Computed values

Compound; Space group; Case; Functional; Remark; Result; experiment
CoRuAl2; P4/mmm; (110) surface, 8.2 Å film; SevenNet-0 (machine-learned potential); -; γ_surf 2.31 J/m²; -
SrCaSTe; R3m, no. 160; -; PBE0@PBE; -; calculated minimum direct energy gap 3.930 eV; -
PtPdSi2; P21/m, no. 11; (0 1 0) surface, 5.3 Å thin film; PBE; -; calculated E_gap 0.00 eV; -
Sn3S2Se4; -; freestanding sheet; PBE; -; ionization energy 6.15 eV; -
ZrSi2N4; P21/m, no. 11; -; PBEsol; doubtful; mh* (harmonic average over directions) 1.481 m0; -
Cd3Hg5Zn2Te10; P1, no. 1; -; PET-OMAD-S (machine-learned potential); -; E_f -0.26 eV atom⁻¹; -
Li2TaNbO6; R-3, no. 148; -; r2SCAN; -; volume per atom 10.6 A^3/atom; -
ordered Hf0.25Zr0.75; P63/mmc, no. 194; point defect W_{Hf}, 1 out of 6; PBEsol; -; substitution energy E_sub 1.42 eV; -
GaB2N2As; Cm; (010) surface, 6.0 Å film; PBE+D3(BJ); doubtful: the cells may differ in a second way, such as a distortion that only some of them made, so their differences needn't come from the stated change; EA 3.59 eV; -
V2Fe2BiAs; P-4m2, no. 115; -; r2SCAN; -; "ρ 9.004 g/cm³; nearest-neighbor distance averaged over all atoms 2.442 Å; mean nearest-neighbour (NN) distance of arsenic for a coordination number of 4 2.403 Å; mean nearest-neighbour (NN) distance of bismuth for a coordination number of 4 2.521 Å"; -
ordered CaSn0.5Ge0.5; Amm2, no. 38; -; PBE; -; "mean density of states in a window of roughly ±0.2 eV centred on EF 0.468 states/eV per atom; mean Fermi speed 4.239 10⁵ m/s"; -
ZrSnHf4O12; I222; -; PBE; -; electron effective mass m* 0.86 m0; -
In4Ga3P6As; Cm, no. 8; -; PET-MAD-S 1.6 (machine-learned potential); -; E_f -0.41 eV atom⁻¹; -
Bi2O2Se; I4/mmm, no. 139; (1 0 1) surface, 11.1 Å thin film; PBE+D3(BJ); doubtful: it includes the strain energy of another functional's geometry; γ_surf 0.73 J/m²; -
HfTi2N3; P-3m1, no. 164; (10-10) surface, 10.7 Å thin film; PBE; -; work function φ 4.07 eV; -
HfCoNiSi2; I-4m2, no. 119; (1 0 0) surface, 5.5 Å thin film; PBEsol; -; "nearest-neighbor distance averaged over all atoms 2.310 Å; z_max − z_min of the slab's atomic positions 4.149 Å; smallest interatomic separation 2.161 Å"; -
TiMoN; P3m1, no. 156; -; PBEsol; -; "mean density of states in a window of roughly ±0.2 eV centred on EF 0.399 states/eV per atom; mean Fermi speed 4.989 10⁵ m/s; VRH shear modulus G 132.3 GPa; Hill-averaged Young's modulus 336.6 GPa; stiffness matrix element C11 462.5 GPa; stiffness matrix element C12 108.1 GPa"; -
NbTi3C4; Pmmm, no. 47; -; PET-OMAD-S (machine-learned potential); -; bulk modulus K 249 GPa; -
GdSc2InO6; P-3m1; -; MACE-MPA-0 (machine-learned potential); -; "stiffness matrix element C11 232.1 GPa; stiffness matrix element C12 151.8 GPa; stiffness matrix element C13 111.2 GPa; stiffness matrix element C33 187.9 GPa; stiffness matrix element C44 73.12 GPa; max. Γ phonon freq. (computed cell) 569.6 cm^-1"; -
rutile WO2; P42/mnm, no. 136; -; PBEsol; -; mean density of states in a window of roughly ±0.2 eV centred on EF 0.252 states/eV per atom; -
C; R-3m, no. 166; freestanding sheet, 4 layers thick; LDA; doubtful; work function φ 4.65 eV; C (graphene monolayer, P63/mmc): work function 4.65 eV (monolayer, ultraviolet photoemission spectroscopy)
orthorhombic TaNi3; -; (1 0 0) surface, 8.4 Å thin film; PBEsol; -; work function φ 4.93 eV; -
dhcp Co; P63/mmc; Fe substituting for Co (site 2 of 2), 2.78% Fe; PBE; -; "mean density of states in a window of roughly ±0.4 eV centred on EF 1.022 states/eV per atom; spin polarization around the Fermi energy -64.45 %; total magnetic moment per cell 60 μB; largest atomic spin magnetic moment 2.594 μB"; -
Ba4HgCdSn2; R-3m, no. 166; -; PBE; -; bulk modulus K 25 GPa; -